First-principles data

compound; space group; method; result; measured
NbHf5; Pmm2; PBEsol; "crystal density 13.16 g cm⁻³; average nearest-neighbor distance 2.869 Å; lattice parameter a 3.026 Å; unit-cell parameter b 4.867 Å; cell parameter along the c axis 8.445 Å; mean radius of the first coordination shell around the hafnium site 3.112 Å"; -
Ruddlesden–Popper V2Sr3O7; -; PBE; "crystal density 5.211 g cm⁻³; average nearest-neighbor distance 2.103 Å; lattice parameter a 3.866 Å; cell parameter along the c axis 20.32 Å; average distance from the V site to its 6 nearest neighbors 1.940 Å"; a = 3.839, c = 20.262 Å (single crystal, single-crystal diffraction)
Ti5CN4; I4/m; r2SCAN; "crystal density 5.290 g cm⁻³; average nearest-neighbor distance 2.108 Å; lattice parameter a 6.738 Å; cell parameter along the c axis 4.250 Å; average distance from the Ti site to its 6 nearest neighbors 2.129 Å"; -
NiFeB2; Cm; PBEsol; "crystal density 7.343 g cm⁻³; average nearest-neighbor distance 1.943 Å; lattice parameter a 7.848 Å; unit-cell parameter b 6.028 Å; cell parameter along the c axis 5.207 Å; β (conventional cell) 90.92 deg"; -